{"formula": "Cu₂MnSn", "sg": "Cmcm, no. 63", "case": "biaxially strained by -1.5% in the (100) plane", "observed": "unstrained Cu2MnSn (Heusler, Fm-3m): ordered moment 4.1 μB (for Mn)", "xc": "optB88-vdW", "density of electronic states g(E) within roughly 0.2 eV on either side of the Fermi level [states/eV per atom]": 0.513, "near-EF spin polarization [%]": -27.41, "maximum local spin moment [Bohr magnetons]": 3.354}
{"formula": "V₄AlTe₈", "sg": "F4̄3m, no. 216", "xc": "DFT (PBE)", "net magnetic moment μ [μB per atom]": 0.38}
{"formula": "ordered AlP₀.₇₅Sb₀.₂₅", "sg": "Cm, no. 8", "case": "[010]–[001] shear strain: +2.4%", "xc": "DFT (PBEsol)", "calculated E_gap [eV]": 0.53}
{"formula": "InGaSeTe", "sg": "R3m", "case": "-3% biaxial strain in the (0001) plane", "xc": "PBE+D3(BJ)", "remark": "without LO-TO splitting", "highest Γ-point phonon frequency [1/cm]": 260}
{"formula": "In₂GaAlO₆", "sg": "P6̄m2, no. 187", "case": "+0.8% uniaxial deformation along [0001]", "xc": "DFT (PBE)", "volume per atom [Å^3/atom]": 11.7}
{"formula": "MnFePdNi", "sg": "Pmmm, no. 47", "xc": "DFT (PBEsol)", "volume per atom [Å^3/atom]": 12.4}
{"formula": "BiSbSeTe₂", "sg": "C2/m, no. 12", "case": "56% unlike-species pairs, C2/m ordering", "xc": "PBE+D3", "formation energy [eV atom⁻¹]": -0.27}
{"formula": "K5AgSe3", "sg": "P-62m", "xc": "DFT (PBE)", "mass density [g cm⁻³]": 2.635, "avg. NN distance rNN [angstrom]": 3.011, "lattice parameter a [angstrom]": 8.960, "unit cell dimension c [angstrom]": 4.898, "average K-site bond length (first coordination sphere) [angstrom]": 3.397}
{"formula": "Y₂ScInN₄", "sg": "P2/m, no. 10", "case": "biaxially strained by -0.8% in the (001) plane", "xc": "PET-OMat-S (machine-learned potential)", "volume per atom [Å^3/atom]": 13.3}
{"formula": "TiTaNbN₃", "sg": "Pmm2, no. 25", "xc": "DFT-LDA", "density of electronic states g(E) within roughly 0.4 eV on either side of the Fermi level [states/eV per atom]": 0.431}
{"formula": "Na₂Zn₂CSe", "sg": "P4mm, no. 99", "case": "+3% uniaxial deformation along [110]", "xc": "DFT (PBEsol)", "lattice parameter a [angstrom]": 3.876, "unit cell dimension c [angstrom]": 7.102, "mass density [g cm⁻³]": 4.170, "avg. NN distance rNN [angstrom]": 2.440, "shortest Se nearest-neighbour distance [angstrom]": 2.773, "longest Se bond length in the first coordination shell [angstrom]": 2.880}
{"formula": "MgZnO2", "sg": "R-3m", "observed": "Mg0.5Zn0.5O (alloy): band gap 4.5 eV (film)", "xc": "HSE06@PBE", "calculated E_gap [eV]": 4.46}
{"formula": "ordered In₀.₇₅Al₀.₂₅N", "sg": "R3m, no. 160", "case": "biaxially strained by +1.6% in the (0001) plane", "xc": "GFN1-xTB (tight binding)", "volume per atom [Å^3/atom]": 16.4}
{"formula": "HgTi₃", "sg": "Pm3̄m, no. 221", "xc": "r2SCAN meta-GGA", "density of electronic states g(E) within roughly 0.2 eV on either side of the Fermi level [states/eV per atom]": 1.128, "avg. Fermi velocity vF [10⁵ m/s]": 2.449}
{"formula": "GaAl₂N₃", "sg": "Immm, no. 71", "case": "-0.8% uniaxial deformation along [100]", "xc": "DFT (PBEsol)", "lattice parameter a [angstrom]": 2.882, "cell parameter along the b axis [angstrom]": 4.122, "unit cell dimension c [angstrom]": 8.711, "mass density [g cm⁻³]": 5.317, "avg. NN distance rNN [angstrom]": 2.025, "shortest N nearest-neighbour distance [angstrom]": 2.010}
{"formula": "NiAs-type MnSe", "sg": "P6₃/mmc, no. 194", "case": "biaxially strained by +1% in the (0001) plane", "xc": "PET-OMat-S (machine-learned potential)", "remark": "without LO-TO splitting", "highest Γ-point phonon frequency [1/cm]": 189}
{"formula": "In2Ga2Se3Te", "sg": "Cm", "case": "+1% biaxial strain in the (100) plane", "xc": "PBE+D3(BJ)", "E_strain [meV/atom]": 1.439, "mean in-plane stress σ∥ (positive = tensile) [GPa]": 0.803}
{"formula": "Sr₂NbWO₆", "sg": "P4/m, no. 83", "case": "at 12 GPa", "xc": "r2SCAN meta-GGA", "relative change in volume ΔV/V0 [%]": -5.489}
{"formula": "BeZn₄Te₅", "sg": "I4̄m2, no. 119", "xc": "DFT (PBE)", "mass density [g cm⁻³]": 5.376, "avg. NN distance rNN [angstrom]": 2.617, "lattice parameter a [angstrom]": 4.289, "unit cell dimension c [angstrom]": 30.51, "average distance from the Te site to its 4 nearest neighbors [angstrom]": 2.633}
{"formula": "GdSeS", "sg": "P4/nmm", "xc": "MACE-MPA-0 (machine-learned potential)", "lowest zone-centre optic mode frequency (negative when imaginary) [1/cm]": 64.41}
{"formula": "rock-salt CsF", "sg": "Fm-3m", "case": "+3% biaxial strain in the (001) plane", "observed": "unstrained CsF (Fm-3m): volume 27.11 Å³/atom (diffraction)", "xc": "PET-MAD-S 1.6 (machine-learned potential)", "volume per atom [Å^3/atom]": 28.5}
{"formula": "SiGe", "sg": "I-4m2", "xc": "DFT (PBEsol)", "shear modulus (VRH average) [GPa]": 55.45, "Young's modulus (Voigt–Reuss–Hill average) [GPa]": 135.7, "second-order elastic constant C11 [GPa]": 163.9, "second-order elastic constant C12 [GPa]": 28.00, "second-order elastic constant C13 [GPa]": 53.89}
{"formula": "Fe₄O₃S₃", "sg": "R32, no. 155", "xc": "PET-OMat-S (machine-learned potential)", "remark": "not the ground state", "lowest zone-centre optic mode frequency (negative when imaginary) [1/cm]": 86.56}
{"formula": "Mg₃Hg₃Zn₂Se₈", "sg": "Cmm2, no. 35", "case": "fixed Cd₃Hg₃Zn₂Se₈ cell", "xc": "HSE06 hybrid DFT", "calculated direct gap Eg,dir [eV]": 1.492}